We ran DFT (PBEsol) on Ni5Pd2 (100) in C2/m (thickness t = 8.0 Å) and found that its work function Φ is 4.8 eV.
We ran PBEsol+D3(BJ) on the neutral point defect V(Mg) in ZnMgGe2O6 in R3 (40-atom supercell, elemental reference states) (remark: doubtful: it includes the strain energy of another functional's geometry) and found that its E_f is 9.6 eV.
We ran SCAN on wurtzite MgTe (10-10) in P63mc (thickness t = 4.0 Å) and found that its calculated band gap is 3.5 eV. When bulk MgTe (β, wurtzite, P63mc) is measured, the band gap is 3.49 eV (direct).
When the neutral point defect V(Ge) (site 1 of 2) in GeSi2N4 in Pm (28-atom supercell, elemental reference states) is calculated with MACE-MPA-0 (machine-learned potential), the E_f is 9.0 eV.
When hexagonal-diamond Ge (0001) in P63/mmc (13.2 Å thick hydrogen-passivated film) is calculated with DFT-LDA (remark: doubtful: it includes the strain energy of another functional's geometry), the surface formation energy with respect to the bulk and H2 molecules is 0.268 J m-2.
When SbVO4 in I-4m2 is calculated with r2SCAN meta-GGA (remark: not the ground state), the magnetic moment per atom is 0.3 μ_B/atom.
When a sheet of SnPtS2Se2 in Pm (1 layer) is calculated with PBE+D3(BJ), the cleavage energy E_cl is 0.5 J m-2.
When a nanosheet of 10H-PbI2 (1 ML) is calculated with PBE0@PBE, the ionization potential (IP) is 7.2 eV.
When θ-TaN (11-20) (thickness t = 13.3 Å) is calculated with DFT (PBE), the mean nearest-neighbor separation is 2.185 Å, the slab thickness between the outermost nuclei is 11.63 Å and the minimum atomic pair distance r_min is 2.063 Å.
We ran HSE06 hybrid DFT on the (110) surface of Cs3CoF6 in Fm-3m (10.2 Å film) (remark: not the ground state; doubtful: the run may have ended in a false, metastable or unconverged electronic or spin state) and found that its electron affinity χ is 3.5 eV.
We ran DFT-LDA on the point defect Zn(Ga) (site 2 of 2) in Ga2InSc3N6 in Cm (substituted fraction x = 1/4) (remark: doubtful: it includes the strain energy of another functional's geometry) and found that its substitutional energy is 1.8 eV.
We ran DFT-LDA on the point defect Cd(Al) in AlYO3 in R-3c (substituted fraction x = 1/8) and found that its calculated largest energy gap near the Fermi level is 4.418 eV and its calculated gap between the highest occupied and lowest unoccupied levels is 0.000 eV.
When the (100) surface of Ti5NbN6 in C2/m (13.5 Å film) is calculated with optB88-vdW, the mean density of states in a window of roughly ±0.2 eV centred on E_F is 0.401 states/eV per atom.
We ran DFT (PBEsol) on the point defect Nb(Ta) in TaP in I41md (substituted fraction x = 1/18) and found that its substitutional energy is -0.2 eV.
We ran SevenNet-0 (machine-learned potential) on tetragonal TiSrO3 and found that its mean atomic volume is 12 Å³/atom. In experiments on it, the volume is 11.84 Å³/atom (diffraction).
When chalcopyrite GaLiSe2 (110) (thickness t = 6.2 Å) is calculated with vdW-DF2, the ionization potential (IP) is 5.9 eV.
When Ga2Zn2K in P4/nmm is calculated with DFT (PBE), the mean density of states in a window of roughly ±0.2 eV centred on E_F is 0.455 states/eV per atom.
We ran DFT (PBE) on tetragonal SrC2 (110) (thickness t = 14.6 Å) and found that its ionization potential (IP) is 4.6 eV.
When InGaAlN3 in P21 is calculated with DFT (PBEsol), the calculated direct gap E_g,dir is 1.660 eV.
When B2Nb2SO7 in Cm is calculated with MACE-MPA-0 (machine-learned potential), the bulk modulus B_0 is 127 GPa.
When β-Sn (110) (thickness t = 10.3 Å) is calculated with DFT (PBE) (remark: doubtful: it includes the strain energy of another functional's geometry), the specific surface energy is 0.5 J m-2. Measurements on Sn (I41/amd) find a mean surface energy of 0.673 J/m² (at melting point, in vacuum, zero creep).
When a (101) slab of CuAl2 (film thickness ~10 Å) is calculated with DFT (PBEsol), the mean density of states in a window of roughly ±0.2 eV centred on E_F is 0.403 states/eV per atom.
We ran DFT (PBEsol) on LiAl5O8 in Pmna and found that its effective mass of electrons is 0.40 m_e.
When a (100) film of ZrO2 (about 7 Å thick, with Se for the outermost O) is calculated with DFT (PBE), the calculated band gap is 0.2 eV.
We ran optB88-vdW on Cl substituting for N in δ′-NbN in P63/mmc (1 in 18) (remark: doubtful: it includes the strain energy of another functional's geometry) and found that its substitutional energy is 5.6 eV.
When a neutral Ni vacancy (site 2 of 2) in NiP2O6 in C2/c (36-atom cell, from the pure elements) is calculated with r2SCAN meta-GGA (remark: doubtful), the E_f is 6.0 eV.
When SnHfS2Se2 in Pm is calculated with PBE+D3(BJ), the formation energy from the elements is -0.9 eV/atom.
We ran DFT (PBE) on the neutral point defect V(Sc) (site 2 of 3) in Sc5YN6 in P-3m1 (36-atom supercell, elemental reference states) (remark: doubtful: it includes the strain energy of another functional's geometry) and found that its E_f is 9.4 eV.
When Cu3Au (11-20) in R-3m (thickness t = 8.1 Å) is calculated with PET-OMat-S (machine-learned potential), the specific surface energy is 1.2 J m-2.
We ran PET-OMat-S (machine-learned potential) on Co2MoB4 (001) in Immm (thickness t = 18.6 Å) and found that its specific surface energy is 2.3 J m-2.
When KCsBr2 (11-20) in P-3m1 (thickness t = 9.4 Å) is calculated with HSE06@PBE, the calculated direct gap E_g,dir is 5.154 eV.
When La2YNbO7 in Ama2 is calculated with SevenNet-0 (machine-learned potential), the mean atomic volume is 15 Å³/atom.